[r2SCAN meta-GGA] nickel cobalt silicide (Ni₂CoSi) in F-43m: maximum local magnetic moment = 1.52 Bohr magnetons, saturation magnetization = 0.54 T, spin polarization ratio at the Fermi energy (absolute value) = 64 %, ferromagnetic stabilization energy relative to the lowest competing magnetic order = 1 meV per magnetic atom
[r2SCAN+U] MgFe3O5 in Cmcm: maximum local magnetic moment = 3.88 Bohr magnetons, saturation magnetization = 0.00 T, ferromagnetic stabilization energy relative to the lowest competing magnetic order = -94 meV per magnetic atom
[r2SCAN+U] copper magnesium nickel oxide (CuMg₃Ni₂O₆) in C2/m: maximum local magnetic moment = 1.69 Bohr magnetons, saturation magnetization = 0.00 T, ferromagnetic stabilization energy relative to the lowest competing magnetic order = -3 meV per magnetic atom
[r2SCAN meta-GGA] lithium lanthanum arsenide (LiLaAs) in P6₃/mmc: maximum local magnetic moment = 0.23 Bohr magnetons, saturation magnetization = 0.12 T, spin polarization ratio at the Fermi energy (absolute value) = 11 %, ferromagnetic stabilization energy relative to the lowest competing magnetic order = 42.3 meV per magnetic atom
[r2SCAN+U] Ba2CoO3 in C2/m: maximum local magnetic moment = 2.38 Bohr magnetons, saturation magnetization = 0.00 T, ferromagnetic stabilization energy relative to the lowest competing magnetic order = -31 meV per magnetic atom
[r2SCAN meta-GGA] Gd-Ag-Au-In compound Gd₅Ag₂Au₈In₅ in I4/mmm: maximum local magnetic moment = 7.09 Bohr magnetons, saturation magnetization = 0.59 T, spin polarization ratio at the Fermi energy (absolute value) = 16 %, ferromagnetic stabilization energy relative to the lowest competing magnetic order = -1 meV per magnetic atom
[r2SCAN+rVV10] CuSe2O5 in C2/c: maximum local magnetic moment = 0.66 Bohr magnetons, saturation magnetization = 0.00 T, ferromagnetic stabilization energy relative to the lowest competing magnetic order = -42 meV per magnetic atom; vs lab value: ordered moment 0.52 μB (for Cu, at 6 K, by neutron diffraction, on a single crystal)
[r2SCAN meta-GGA] potassium manganese aluminum arsenide (KMnAlAs₂) in I-4m2: maximum local magnetic moment = 3.90 Bohr magnetons, saturation magnetization = 0.00 T, ferromagnetic stabilization energy relative to the lowest competing magnetic order = -247.4 meV per magnetic atom
[r2SCAN meta-GGA] calcium iron palladium oxide (CaFe₂PdO₆) in C2/c: maximum local magnetic moment = 3.41 Bohr magnetons, saturation magnetization = 0.00 T, ferromagnetic stabilization energy relative to the lowest competing magnetic order = -325 meV per magnetic atom
[r2SCAN meta-GGA] lutetium uranium oxide (LuUO₄) in I4₁/amd: maximum local magnetic moment = 0.90 Bohr magnetons, saturation magnetization = 0.16 T, ferromagnetic stabilization energy relative to the lowest competing magnetic order = 3 meV per magnetic atom
[HSE06 hybrid DFT] strontium titanium rhenium oxide (Sr₂TiReO₆) in P4/mmm: maximum local magnetic moment = 1.23 Bohr magnetons, saturation magnetization = 0.00 T, ferromagnetic stabilization energy relative to the lowest competing magnetic order = -509 meV per magnetic atom
[r2SCAN+U] strontium nickel oxide (Sr₆Ni₂O₉) in I4/m: maximum local magnetic moment = 1.87 Bohr magnetons, saturation magnetization = 0.00 T, ferromagnetic stabilization energy relative to the lowest competing magnetic order = -5 meV per magnetic atom
[r2SCAN meta-GGA] vanadium oxide (V₆O₁₃) in C2/m (remark: the magnetic order is undecided): maximum local magnetic moment = 0.75 Bohr magnetons, saturation magnetization = 0.22 T, spin polarization ratio at the Fermi energy (absolute value) = 100 %, ferromagnetic stabilization energy relative to the lowest competing magnetic order = 1 meV per magnetic atom
[r2SCAN+rVV10] Mn4Rh3Te4 in I-42m: maximum local magnetic moment = 4.12 Bohr magnetons, saturation magnetization = 0.90 T, spin polarization ratio at the Fermi energy (absolute value) = 84 %, ferromagnetic stabilization energy relative to the lowest competing magnetic order = 62.1 meV per magnetic atom
[r2SCAN+U] manganese plutonium fluoride (MnPuF₆) in Cmcm (remark: the magnetic order is undecided): maximum local magnetic moment = 4.18 Bohr magnetons, saturation magnetization = 0.63 T, ferromagnetic stabilization energy relative to the lowest competing magnetic order = 1 meV per magnetic atom
[r2SCAN+U] manganese platinum oxide (Mn₂PtO₆) in P4₂/mnm: maximum local magnetic moment = 2.53 Bohr magnetons, saturation magnetization = 0.00 T, ferromagnetic stabilization energy relative to the lowest competing magnetic order = -40 meV per magnetic atom
[r2SCAN+U] barium neodymium molybdenum oxide (Ba₂NdMoO₆) in P-1 (remark: 4f moments left out): maximum local magnetic moment = 0.52 Bohr magnetons, saturation magnetization = 0.00 T, ferromagnetic stabilization energy relative to the lowest competing magnetic order = -12 meV per magnetic atom
[PBE+U] Pb2MnNbO6 in P1: maximum local magnetic moment = 3.34 Bohr magnetons, saturation magnetization = 0.00 T, ferromagnetic stabilization energy relative to the lowest competing magnetic order = -4 meV per magnetic atom
[r2SCAN meta-GGA] Heusler Co₂FeGe in Fm-3m: maximum local magnetic moment = 3.12 Bohr magnetons, saturation magnetization = 1.51 T, spin polarization ratio at the Fermi energy (absolute value) = 100 %; vs lab value: saturation moment per atom 1.48 μB (Heusler)
[r2SCAN meta-GGA] NaMnGeF₇ in Pnn2: maximum local magnetic moment = 4.20 Bohr magnetons, saturation magnetization = 0.00 T, ferromagnetic stabilization energy relative to the lowest competing magnetic order = -17 meV per magnetic atom
[r2SCAN meta-GGA] Cs₂MnGeCl₆ in Fm-3m: maximum local magnetic moment = 4.41 Bohr magnetons, saturation magnetization = 0.00 T, ferromagnetic stabilization energy relative to the lowest competing magnetic order = -10 meV per magnetic atom
[GGA-PBE] strontium chromium tantalum oxide (Sr₂CrTaO₆) in I4/m: maximum local magnetic moment = 2.26 Bohr magnetons, saturation magnetization = 0.00 T, ferromagnetic stabilization energy relative to the lowest competing magnetic order = -47 meV per magnetic atom
[GGA-PBE] CoWOF₆ in Cmc2₁: maximum local magnetic moment = 2.54 Bohr magnetons, saturation magnetization = 0.00 T, ferromagnetic stabilization energy relative to the lowest competing magnetic order = -2 meV per magnetic atom
[HSE06 hybrid DFT] RbV2HSe2 in P4/mmm: maximum local magnetic moment = 1.91 Bohr magnetons, saturation magnetization = 0.00 T, ferromagnetic stabilization energy relative to the lowest competing magnetic order = -375 meV per magnetic atom